Computed values

## cesium aluminate in #227
r²SCAN results
volume: 16.9 Å³ per atom
measured: volume = 16.60 Å³/atom (diffraction)

## rhombohedral germanium selenide
GW (G₀W₀@PBE) results
remark: doubtful: the step to a band edge, which was taken from another method's bands, may not hold here
calculated min. direct gap: 0.182 eV
measured: GeSe (Pnma): smallest direct gap = 1.15 eV (single crystal, room-temperature absorption)

## tungsten disulfide in #194, -0.5% biaxial strain in the (0001) plane
PBE+D3(BJ) results
E_strained − E_unstrained: 0.909 meV/atom
half-trace of the in-plane stress tensor (compression negative): -1.547 GPa

## ordered In0.875Al0.125P in #111
GGA-PBE results
me*: 0.06 m_e

## AgNiSn in #139
GGA-PBEsol results
average DOS within approximately ±0.2 eV of the Fermi level: 0.405 states/eV per atom
G_VRH: 39.51 GPa
Young's modulus E in the Hill approximation: 107.2 GPa
single-crystal elastic constant C11: 152.4 GPa
single-crystal elastic constant C12: 125.0 GPa
single-crystal elastic constant C13: 95.52 GPa

## ordered MoS0.75SeTe0.25 in #6
GFN1-xTB (tight binding) results
remark: doubtful: it relaxed to a cell whose proportions differ from the given one's by over 8%
calculated energy gap: 0.95 eV

## MoReS4 in P-6m2, at 1 GPa
rev-vdW-DF2 results
length of lattice vector a: 3.153 Å
length of lattice vector c: 12.02 Å
ρ: 6.582 g/cm3
nearest-neighbor distance averaged over all atoms: 2.406 Å
shortest bond length from Mo to its first coordination sphere: 2.407 Å
distance from Mo to its farthest first-shell neighbor: 2.407 Å

## Sb4AlP2As3 in #119
r²SCAN results
calculated energy gap: 0.00 eV

## Y3ScIn2N6 in #47, +1% biaxial strain in the (001) plane
GGA-PBEsol results
volume: 13.5 Å³ per atom

## Li6CdO4 in P42/nmc, on the lattice of Li6ZnO4
HSE results
calculated min. direct gap: 4.755 eV

## TiSnS3Se, sheet, +2% biaxial strain in its plane
LDA results
average DOS within approximately ±0.2 eV of the Fermi level: 0.198 states/eV per atom
E_strained − E_unstrained: 6.628 meV/atom
mean normal membrane stress (tension positive): 1.574 N/m

## CaCdO2 in #123, +3.6% biaxial strain in the (001) plane, other dimensions held
HSE06@PBE results
calculated min. direct gap: 2.239 eV
measured: unstrained Cd0.5Ca0.5O (alloy, Fm-3m): optical gap = 2.83 eV